Calculated properties

At the revPBE+D3 level, 2-MnP4 shows a cell volume per atom of 13.8 Å3/atom. Experimentally, it has a volume of 14.61 Å³/atom (diffraction).

According to revPBE, CaGa2O4 (Pna21, orthorhombic) has a cell volume per atom of 14.0 Å3/atom. When CaGa2O4 (Pna21) is measured, the volume is 12.69 Å³/atom (diffraction).